Calculations on Cd3SeTe2 [No. 44] (at 8 GPa) with PBEsol yield a lattice parameter a of 4.312 Å, a b-axis lattice constant of 12.91 Å, a c-axis length of 6.020 Å, a calculated density of 6.653 g/cc, a mean distance to the closest neighbouring atom of 2.577 Å and a minimum first-shell distance around Se of 2.523 Å.
With PBE, we obtain for ordered In0.5Ga0.5As [No. 160] (-1.5% biaxial strain in the (0001) plane) a lattice parameter a of 4.161 Å, a c-axis length of 41.78 Å, a calculated density of 5.318 g/cc, a mean distance to the closest neighbouring atom of 2.539 Å, a minimum first-shell distance around Ga of 2.483 Å and a distance from gallium to the furthest atom in its first coordination sphere of 2.531 Å.
Calculations on BiLiS4Zn [No. 82] (at 0.5 GPa) with PBE yield a lattice parameter a of 5.712 Å, a c-axis length of 10.56 Å, a calculated density of 3.948 g/cc, a mean distance to the closest neighbouring atom of 2.379 Å and a mean distance d_avg of the 4 nearest atoms from the Bi site of 2.497 Å.
Calculations on Pb2ZrTiO6 (lead zirconate titanate 50/50) [No. 123] (at 3 GPa) with PBEsol yield a lattice parameter a of 4.032 Å, a c-axis length of 7.981 Å, a calculated density of 8.311 g/cc, a mean distance to the closest neighbouring atom of 2.129 Å and a mean distance d_avg of the 6 nearest atoms from the Zr site of 2.042 Å.
Calculations on Ge4S2SeTe [No. 6] (-1% biaxial strain in the (001) plane) with rev-vdW-DF2 yield a lattice parameter a of 4.424 Å, a b-axis lattice constant of 3.827 Å, a c-axis length of 10.94 Å, a calculated density of 5.033 g/cc, a mean distance to the closest neighbouring atom of 2.531 Å and a minimum first-shell distance around Ge of 2.437 Å.
Measurements on LaCoAl4 (Pmma) find a = 7.701, b = 4.082, c = 7.023 Å (diffraction, on the paper's own axes). Measurements on unstrained LaCoAl4 (orthorhombic, Pmma) find a density of 4.61 g/cm³. Calculations on LaCoAl4 [Pmma] (-1.6% uniaxial strain along [001]) with PBEsol yield a lattice parameter a of 7.650 Å, a b-axis lattice constant of 4.042 Å, a c-axis length of 6.813 Å, a calculated density of 4.820 g/cc, a mean distance to the closest neighbouring atom of 2.528 Å and a minimum first-shell distance around Co of 2.288 Å.
Calculations on Fe3Ge2Si3Tb2 [No. 72] with PBE yield a lattice parameter a of 9.410 Å, a b-axis lattice constant of 11.96 Å and a c-axis length of 5.508 Å.
Calculations on brownmillerite AlCa2CoO5 with PBE+U yield a lattice parameter a of 14.57 Å, a b-axis lattice constant of 5.649 Å and a c-axis length of 5.279 Å.
Experimentally, unstrained Cu2MnSnS4 (I-42m) has a = 5.518, c = 10.807 Å (polycrystal). Experimentally, unstrained Cu2MnSnS4 (tetragonal, I-42m) has a density of 4.32 g/cm³ (X-ray density). Calculations on stannite Cu2MnSnS4 [I-42m] (+1.5% biaxial strain in the (001) plane) with PBEsol yield a lattice parameter a of 5.509 Å, a c-axis length of 10.48 Å, a calculated density of 4.478 g/cc, a mean distance to the closest neighbouring atom of 2.320 Å, a minimum first-shell distance around S of 2.289 Å and a distance from sulfur to the furthest atom in its first coordination sphere of 2.460 Å.
With PBE+U, we obtain for Ca2LaMn3O7 [No. 47] a lattice parameter a of 3.749 Å, a b-axis lattice constant of 4.084 Å and a c-axis length of 11.77 Å.
Measurements on unstrained IrMnSb (C1_b half-Heusler, F-43m) find a = 6.164 Å (298 K). Calculations on half-Heusler IrMnSb (+0.75% biaxial strain in the (111) plane) with PBEsol yield a lattice parameter a of 6.045 Å, a calculated density of 11.10 g/cc, a mean distance to the closest neighbouring atom of 2.603 Å, a minimum first-shell distance around Mn of 2.598 Å, a distance from manganese to the furthest atom in its first coordination sphere of 2.624 Å and a strain along the (111) plane normal of -0.790 %.
When unstrained AgTaO3 (perovskite type) is measured, the density is 9.244 g/cm³ (X-ray cell volume). With PBEsol, we obtain for AgTaO3 (silver tantalate) [No. 167] (+3% uniaxial strain along [1-100]) a lattice parameter a of 5.601 Å, a c-axis length of 13.44 Å, a calculated density of 9.335 g/cc, a mean distance to the closest neighbouring atom of 2.066 Å, a minimum first-shell distance around Ag of 2.358 Å and a distance from silver to the furthest atom in its first coordination sphere of 2.361 Å.
Calculations on Hf2O6Ti [No. 21] with PBEsol yield a lattice parameter a of 6.068 Å, a b-axis lattice constant of 10.25 Å, a c-axis length of 6.582 Å, a calculated density of 4.063 g/cc, a mean distance to the closest neighbouring atom of 1.864 Å and a minimum first-shell distance around O of 1.807 Å.
With LDA, we obtain for BaHf2O6Sr [No. 38] (+2% biaxial strain in the (001) plane) a lattice parameter a of 8.343 Å, a b-axis lattice constant of 5.900 Å, a c-axis length of 5.704 Å, a calculated density of 8.019 g/cc, a mean distance to the closest neighbouring atom of 2.218 Å and a minimum first-shell distance around Sr of 2.850 Å.
Calculations on Cs4VO4 [C2/c] with PBE+U yield a lattice parameter a of 7.362 Å, a b-axis lattice constant of 13.35 Å, a c-axis length of 9.919 Å and an angle β between the conventional lattice vectors a and c of 107.1 degrees.
Calculations on SnGeO4 [P-3m1] (-2% biaxial strain in the (0001) plane) with rVV10 yield a lattice parameter a of 3.051 Å, a c-axis length of 9.139 Å, a calculated density of 5.754 g/cc, a mean distance to the closest neighbouring atom of 2.041 Å, a minimum first-shell distance around Sn of 2.083 Å and a distance from tin to the furthest atom in its first coordination sphere of 2.083 Å.